Computed values

## AuSnAs (100) surface (C2, monoclinic), 10.0 Å thick film
optB88-vdW results
specific surface energy: 0.5 J/m2

## Ag5Pb2O6 (P-31m), neutral B interstitial, 26-atom cell, from the pure elements
LDA results
remark: doubtful: it includes the strain energy of another functional's geometry
E$_{f}$: -3.3 eV

## Sc$_{3}$Pd$_{2}$ (R$\bar{3}$, rhombohedral), hafnium replacing scandium (Hf$_\text{Sc}$) (10-fold site), 1 in every 18 substituted
r²SCAN results
mean density of states in a window of roughly ±0.4 eV centred on E$_{F}$: 1.013 states/eV per atom

## Ni$_{5}$GaSe$_{2}$, freestanding sheet
SCAN+rVV10 results
E$_{vac}$ − E$_{F}$: 4.9 eV

## AsSeCl (P63mc), sheet, 2 layers
HISS results
remark: doubtful
CBM depth below vacuum: 6.6 eV

## Cs$_{2}$HgF$_{6}$ (Fm$\bar{3}$m, cubic)
SevenNet-0 (machine-learned potential) results
bulk modulus B$_{0}$: 11 GPa

## Ca$_{6}$As$_{3}$O$_{2}$ (I4/mmm, tetragonal), neutral vacant arsenic site (Va$_\text{As}$) (8-fold site), 33-atom host supercell, chemical potentials taken from the elemental phases
HSE results
remark: doubtful: it includes the strain energy of another functional's geometry
E$_{f}$: 0.4 eV

## ordered In$_{1.5}$Al$_{1.5}$NAs$_{2}$ (P3m1, trigonal), germanium replacing arsenic (Ge$_\text{As}$) (site 3 of 4), 1 in every 12 substituted
r2SCAN+SOC results
remark: doubtful: it includes the strain energy of another functional's geometry
substitutional energy: 2.1 eV

## ScCoTiSi$_{2}$ (C2/m, monoclinic)
PBEsol+DMFT results
largest lasting magnetic moment of any d shell in the paramagnetic regime: 0.159 μ_B
highest instantaneous on-site magnetic moment of the d electrons: 1.642 μ_B

## CsRbTeSe (P3m1), As substituting for Te, 1 in 9
TM results
total magnetization of the cell: 1 μ_B
maximum local spin moment: 0.296 μ_B

## Mg2Zn4S5Te (P3), neutral Zn-on-Mg antisite (4-fold site), 36-atom cell, from the pure elements
r²SCAN results
E$_{f}$: 1.4 eV

## Ga$_{5}$BN$_{6}$ (P$\bar{6}$2m, hexagonal)
rev-vdW-DF2 results
isotropic shear modulus μ (Hill approximation): 47.49 GPa
VRH Young's modulus: 122.0 GPa
Poisson's ratio from the Hill-averaged bulk and shear moduli: 0.285

## Pt$_{3}$TeSe$_{4}$S (Cm, monoclinic)
HSE06+D3(BJ) results
calculated band gap E$_{g}$: 0.0 eV

## rhombohedral Bi2Se3 (R-3m), K substituting for Bi, 1 in 14
rVV10 results
calculated largest gap near E$_{F}$: 0.423 eV
calculated energy separation between the highest filled and lowest empty states: 0.042 eV
experiment: undoped Bi2Se3 (quintuple-layer structure, R-3m): band gap = 0.3 eV (ARPES)

## AlB2-type VB2 (P6/mmm), Al substituting for V, 1 in 8
GGA-PBEsol results
mean density of states in a window of roughly ±0.4 eV centred on E$_{F}$: 0.381 states/eV per atom

## CoPt3Ni2 (C2/m), neutral Pt-on-Ni antisite (site 3 of 3), 36-atom cell
BEEF-vdW results
mean density of states in a window of roughly ±0.4 eV centred on E$_{F}$: 1.268 states/eV per atom
spin polarization ratio near the Fermi energy: -45.24 %
total magnetization of the cell: 26.32 μ_B
maximum local spin moment: 1.954 μ_B